Ti3Au2NiGaAl2 (Amm2) was studied in BLYP (remark: doubtful: it includes the strain energy of another functional's geometry), where its formation energy equals -0.46 eV/atom.

Within HSE, Cs$_{3}$NbO$_{4}$ (Imm2) is found to have a theoretical band gap of 4.97 eV.

Within r2SCAN+D4, BaSrCa$_{2}$O$_{2}$Te$_{2}$ (P3m1) is found to have a static dielectric constant of 11.3.

Within vdW-DF3-opt2, HfTi$_{2}$Hg$_{3}$ (P4/mmm) is found to have a lowest optical phonon at the zone centre (negative if imaginary) of 56.33 cm⁻¹.

SrAuGe$_{3}$ (I4mm) was studied in HISS, where its density of states within about 0.2 eV of the Fermi level equals 0.173 states/eV per atom.

Within PET-OMAD-S+D3(BJ) (machine-learned potential), W$_{3}$MoS$_{4}$Te$_{4}$ (P3m1) (-2% biaxial strain in the (0001) plane) (remark: without LO-TO splitting) is found to have a highest zone-center phonon frequency of 426 cm-1.

Within PET-OMAD-S+D3(BJ) (machine-learned potential), rhombohedral indium(II) selenide is found to have a lowest optical phonon at the zone centre (negative if imaginary) of 30.48 cm⁻¹.

ZrTi$_{2}$CuN (P4/mmm) was studied in PET-OMAD-S (machine-learned potential), where its volume equals 14.3 Å³/atom.

rock-salt lead monotelluride (Fm$\bar{3}$m) (+1.2% uniaxial strain along [111]) was studied in GGA-PBEsol (remark: without LO-TO splitting), where its highest zone-center phonon frequency equals 45 cm-1. When unstrained PbTe (rock salt, Fm-3m) is measured, the highest zone-centre phonon is 18 cm⁻¹ (5 K, optical spectroscopy).

rock-salt indium mononitride was studied in r²SCAN, where its shear modulus (Hill average) equals 109.4 GPa, its Young's modulus (Hill average) equals 274.4 GPa, its elastic constant C11 equals 293.6 GPa, its elastic constant C12 equals 132.2 GPa, its elastic constant C44 equals 134.1 GPa and its highest zone-centre vibration of the computed cell equals 501.7 cm⁻¹.

Within MACE-MPA-0 (machine-learned potential), stannite-type Cu$_{2}$ZnGeTe$_{4}$ (-4.5% uniaxial strain along [110], other dimensions held) is found to have an energy relative to the unstrained cell of 13.55 meV/atom and a uniaxial stress, positive in tension of -3.469 GPa.

BaSr2As2 (P-3m1) was studied in r²SCAN, where its lowest optical phonon at the zone centre (negative if imaginary) equals 66.76 cm⁻¹.

MgAgAsO$_{4}$ (Cmcm) was studied in r2SCAN+D3(BJ), where its mean electron effective mass equals 0.35 m_e.

Rb$_{3}$TaSe$_{2}$Po$_{2}$ (Fmm2) was studied in GGA-PBEsol, where its mean electronic relative permittivity equals 4.865 and its long-wavelength refractive index (mean over directions) equals 2.206.

MgZnSn$_{2}$O$_{6}$ (R3) was studied in HSE06+BSE, where its refractive index at 589 nm with excitons equals 1.997.

Within r²SCAN, PbCd$_{5}$S$_{6}$ (R3) is found to have a lowest optical phonon at the zone centre (negative if imaginary) of 36.71 cm⁻¹.

HfTi$_{2}$S$_{3}$Se$_{2}$Te (Cm) was studied in rVV10, where its volume equals 23.2 Å³/atom.

Within BEEF-vdW, InAlCl6 (C2) (-0.5% biaxial strain in the (001) plane) is found to have a volume of 26.3 Å³/atom.

Within rMS-RPBEl, Pt2B (P63/mmc) is found to have a formation energy of -0.19 eV/atom.

Within rev-vdW-DF2, PtSe$_{2}$I$_{6}$ (P$\bar{1}$) is found to have a shear modulus (Hill average) of 6.76 GPa, a Young's modulus (Hill average) of 17.44 GPa and a Poisson's ratio (Hill average) of 0.290.

Within PBEsol+SOC, PtAlF6 (C2/m) is found to have a density of states within about 0.2 eV of the Fermi level of 0.683 states/eV per atom.

Cd$_{3}$Mg$_{3}$S$_{5}$Te (P3m1) was studied in WC (remark: doubtful: it includes the strain energy of another functional's geometry), where its formation energy equals -0.95 eV/atom.

Within GGA-PBEsol, CsRbLiInH$_{6}$ (P3m1) (-1.6% biaxial strain in the (0001) plane) is found to have a static dielectric constant of 10.2.

W$_{2}$CuAl (Pmmm) was studied in GGA-PBEsol, where its density of states within about 0.2 eV of the Fermi level equals 0.473 states/eV per atom, its Drude plasma energy (mean over directions) equals 5.643 eV and its resistivity times mean free path, ρλ (mean over directions) equals 9.892 10⁻¹⁶ Ω m².